[DFT (PBEsol)] Bi2Te2Se, 2D sheet, +0.8% biaxial strain in its plane: EA = 4.72 eV
[DFT-LDA] CuInO2 [P3m1]: cell volume per atom = 13.3 Å³/atom; vs measured: CuInO2 (R-3m): volume = 13.60 Å³/atom (diffraction)
[DFT (PBEsol)] KNaTaNbO6 [Pmmm], -2.4% biaxial strain in the (100) plane: unit cell dimension a = 4.001 Å, unit-cell edge length b = 5.475 Å, lattice parameter c = 5.477 Å, density = 5.978 g/cm3, average nearest-neighbor distance ⟨d_NN⟩ = 2.108 Å, shortest Ta–neighbor distance in the first coordination shell = 1.940 Å
[DFT (r2SCAN)] L12 Au3Ag (remark: doubtful): electronic DOS in a window of about ±0.2 eV centered on the Fermi energy = 0.260 states/eV per atom, average Fermi velocity = 10.71 10⁵ m/s
[WC] HfZrCo6B [P4mm]: total magnetic moment per atom = 0.29 μB/atom
[PET-OMat-S (machine-learned potential)] SiO2 [P6222], +2.4% biaxial strain in the (10-10) plane: energy relative to the unstrained structure = 10.44 meV atom⁻¹, average in-plane stress (tensile positive) = 4.963 GPa
[DFT (PBEsol)] Ge3Si5 [P3m1], -1.5% biaxial strain in the (0001) plane: out-of-plane strain ε_⊥ for the (0001) orientation = 0.539 %
[DFT (PBEsol)] Pb3SnS2Te2 [P4/mmm]: cell volume per atom = 29.4 Å³/atom
[DFT (PBE)] hcp Al: elastic-constant Debye temperature T_D = 341.1 K; vs measured: Al (phase not stated): Debye temperature = 428 K (low temperature limit)
[PBE+D3(BJ)] Mo4SSe5Te2 [Pm], -1.5% uniaxial strain along [010]: largest Se–ligand distance in the first coordination shell = 2.540 Å, average lateral strain = 0.279 %
[PW91] Lu3Mn3Ga2Si [P-6], no spin (remark: doubtful: it includes the strain energy of another functional's geometry): energy relative to the FM-initialized state = 367.5 meV per Mn atom
[DFT (PBEsol)] Ti3NiSi4 [Pm]: ΔH_f = -0.63 eV/atom
[DFT-LDA] ScInAlN3 [C2/m]: unit cell dimension a = 13.37 Å, unit-cell edge length b = 3.137 Å, lattice parameter c = 6.195 Å, density = 5.998 g/cm3, average nearest-neighbor distance ⟨d_NN⟩ = 2.082 Å, lattice angle β of the conventional cell = 102.9 deg
[DFT-LDA] FeB2 [P6/mmm]: electronic DOS in a window of about ±0.4 eV centered on the Fermi energy = 0.697 states/eV per atom, DOS spin polarization near E_F = -28.46 %, maximum local spin moment = 0.509 μ_B
[DFT (PBE)] IrCoNi2Si8 [P4mm]: electronic DOS in a window of about ±0.4 eV centered on the Fermi energy = 0.234 states/eV per atom
[GLLB-SC] AsCl3, 2D sheet: electron effective mass m* = 0.77 m₀